Calculated properties

We ran PBEsol on WMo2N3 [P63/mmc, #194] (-2.4% (0001) biaxial strain) and found that its lattice constant a is 2.765 Å, its lattice constant c is 17.27 Å, its density is 12.13 g/cm³, its mean distance to the nearest neighbour is 2.145 Å, its shortest distance from W to its first shell of neighbours is 2.148 Å and its longest distance from W to its first shell of neighbours is 2.148 Å. We ran PBEsol on ZrTiMo4N6 [P-3m1] (+0.75% biaxial strain in the (0001) plane) and found that its lattice constant a is 2.885 Å, its lattice constant c is 16.94 Å, its density is 8.252 g/cm³, its mean distance to the nearest neighbour is 2.162 Å, its shortest distance from Ti to its first shell of neighbours is 2.130 Å and its longest distance from Ti to its first shell of neighbours is 2.130 Å. We ran PBE+D3(BJ) on BiSb3Se3Te3 [R3m] (+1.6% uniaxial strain along [100]) and found that its lattice constant a is 4.224 Å, its lattice constant c is 57.72 Å, its density is 6.735 g/cm³, its mean distance to the nearest neighbour is 2.949 Å, its shortest distance from Se to its first shell of neighbours is 2.819 Å and its longest distance from Se to its first shell of neighbours is 3.081 Å. We ran PBE on Ti5MnSb2 [I4/mcm, #140] and found that its lattice constant a is 10.47 Å and its lattice constant c is 5.168 Å. When Mg2SnGeN4 [Pc, #7] (-1% [001] uniaxial strain) is calculated with PBEsol, the lattice constant a is 5.320 Å, the lattice constant b is 5.730 Å, the lattice constant c is 8.497 Å, the density is 4.812 g/cm³, the mean distance to the nearest neighbour is 1.939 Å and the shortest distance from Mg to its first shell of neighbours is 2.045 Å. When Ru2PtNi [P4mm, #99] (-2.4% (001) biaxial strain) is calculated with PBE, the lattice constant a is 2.632 Å, the lattice constant c is 7.648 Å, the density is 14.29 g/cm³, the mean distance to the nearest neighbour is 2.617 Å, the shortest distance from Ni to its first shell of neighbours is 2.605 Å and the longest distance from Ni to its first shell of neighbours is 2.677 Å. We ran r²SCAN on Hf3Zr2N5 [R-3m, #166] (under 4 GPa pressure) and found that its lattice constant a is 3.193 Å, its lattice constant c is 39.29 Å, its density is 11.31 g/cm³, its mean distance to the nearest neighbour is 2.238 Å, its shortest distance from N to its first shell of neighbours is 2.209 Å and its longest distance from N to its first shell of neighbours is 2.310 Å. When cubic diamond (carbon) is calculated with rVV10, the lattice constant a is 3.584 Å, the density is 3.465 g/cm³, the mean distance to the nearest neighbour is 1.552 Å and the shortest distance from C to another atom is 1.552 Å. When C (Fd-3m) is measured, a = 3.567 Å (diamond, bulk) and the density is 3.52 g/cm³ (diamond, 300 K). We ran PBE on Co3Sn2S2 [R-3m, #166] (treated as non-magnetic) and found that its lattice constant a is 5.378 Å, its lattice constant c is 13.18 Å, its density is 7.220 g/cm³ and its mean distance to the nearest neighbour is 2.311 Å. In experiments on Co3Sn2S2 (rhombohedral, R-3m), a = 5.361 Å (180 K) and the density is 7.23 g/cm³ (calculated from lattice parameters). We ran PBE+D3(BJ) on SnPtS4 [P-3m1, #164] (-1% (0001) biaxial strain) and found that its lattice constant a is 3.578 Å, its lattice constant c is 10.81 Å, its density is 6.123 g/cm³, its mean distance to the nearest neighbour is 2.476 Å, its shortest distance from Pt to its first shell of neighbours is 2.393 Å and its longest distance from Pt to its first shell of neighbours is 2.393 Å. We ran PBEsol on CuInSe2 (copper indium diselenide) [R3m, #160] and found that its lattice constant a is 4.075 Å, its lattice constant c is 20.00 Å, its density is 5.825 g/cm³, its mean distance to the nearest neighbour is 2.448 Å, its shortest distance from Cu to its first shell of neighbours is 2.386 Å and its longest distance from Cu to its first shell of neighbours is 2.484 Å. When CuInSe2 (chalcopyrite, I-42d) is measured, the density is 5.77 g/cm³. We ran r²SCAN on In2Al3P2As3 [R3m, #160] (under 2 GPa pressure) and found that its lattice constant a is 4.039 Å, its lattice constant c is 49.66 Å, its density is 4.241 g/cm³ and its mean distance to the nearest neighbour is 2.442 Å. We ran PBE on KCuZrS3 [Cmcm, #63] and found that its lattice constant a is 3.761 Å, its lattice constant b is 14.31 Å, its lattice constant c is 9.816 Å, its density is 3.646 g/cm³ and its mean distance to the nearest neighbour is 2.502 Å. Experiment gives it a = 3.73, b = 13.915, c = 9.754 Å (single crystal, 113 K, single-crystal X-ray diffraction, on the paper's own axes). When Ge3Si [P3m1, #156] (-1.2% [1-100] uniaxial strain) is calculated with PBEsol, the lattice constant a is 3.928 Å, the lattice constant c is 13.07 Å, the density is 4.642 g/cm³, the mean distance to the nearest neighbour is 2.414 Å, the shortest distance from Ge to its first shell of neighbours is 2.405 Å and the longest distance from Ge to its first shell of neighbours is 2.469 Å. When CrTi4NbN6 [P-3m1] (-1% uniaxial strain along [0001]) is calculated with PBEsol, the lattice constant a is 2.996 Å, the lattice constant c is 14.37 Å, the density is 6.249 g/cm³, the mean distance to the nearest neighbour is 2.090 Å, the shortest distance from Cr to its first shell of neighbours is 2.046 Å and the longest distance from Cr to its first shell of neighbours is 2.046 Å. When HfZrN2 [P4/mmm] (+1% biaxial strain in the (001) plane) is calculated with PBEsol, the lattice constant a is 3.232 Å, the lattice constant c is 4.516 Å, the density is 10.48 g/cm³, the mean distance to the nearest neighbour is 2.258 Å, the shortest distance from N to its first shell of neighbours is 2.258 Å and the longest distance from N to its first shell of neighbours is 2.285 Å.